Task: estimate the LDA result for Hg2SnSe4 [I-4] (-3% biaxial strain in the (001) plane).
Answer: volume 26.1 Å³ per atom
In experiments on unstrained Hg2SnSe4 (I-4), the volume is 27.55 Å³/atom (diffraction).

Task: estimate the PET-MAD-S 1.6 (machine-learned potential) result for La3Pt3As4 [I-43d].
Answer: bulk modulus 92 GPa

Q: What does LDA give for a 2D sheet of ScSbSeSTe (+2% biaxial strain in its plane) (remark: doubtful)?
A: The electron affinity is 5.04 eV.

Task: estimate the PET-OMAD-S (machine-learned potential) result for ordered In0.5Ga0.25Al0.25Sb [Pmm2].
Answer: shear modulus (Hill average) 23.13 GPa and Young's modulus (Hill average) 59.06 GPa

Q: What does r2SCAN give for SnSi5 [P3m1] (remark: doubtful: the gap is so narrow that the bands may be inverted)?
A: The hole mass (harmonic mean over directions) is 0.191 m_e.

Task: estimate the LDA result for AlBNP [P-6m2].
Answer: lowest optical phonon at the zone centre (negative if imaginary) 48.52 cm⁻¹

Q: What does GW (G₀W₀@PBEsol) give for PbZnSSe [P3m1] (+3% uniaxial strain along [0001])?
A: The theoretical band gap is 0.95 eV.

Q: What does PET-MAD-S 1.6 (machine-learned potential) give for HfZrNbN3 [Imm2] (+1% uniaxial strain along [100])?
A: The volume is 11.6 Å³ per atom.

Task: estimate the PBE result for rutile zinc fluoride (+1.5% shear strain between [001] and [100]) (remark: without LO-TO splitting).
Answer: top optical phonon 480 cm⁻¹
Experiment gives unstrained ZnF2 (rutile, P42/mnm) a highest zone-centre phonon of 522 cm⁻¹ (single crystal, B2g, Raman).

Q: What does PET-OMat-S (machine-learned potential) give for Hf3PtSi4 [Pm]?
A: The shear modulus (Hill average) is 49.56 GPa, the Young's modulus (Hill average) is 132.5 GPa, the Poisson's ratio (Hill average) is 0.337, the longitudinal speed of sound in a polycrystal is 4.418 km/s, the transverse speed of sound in a polycrystal is 2.193 km/s and the elastic Debye temperature is 285.1 K.

Q: What does PET-OMat-S (machine-learned potential) give for ordered In0.25Al0.75N [P3m1] (at 6 GPa)?
A: The volume is 11.5 Å³ per atom.

Q: What does PBE+D3(BJ) give for Al3B5N8 [P3m1]?
A: The density of states within about 0.4 eV of the Fermi level is 0.193 states/eV per atom.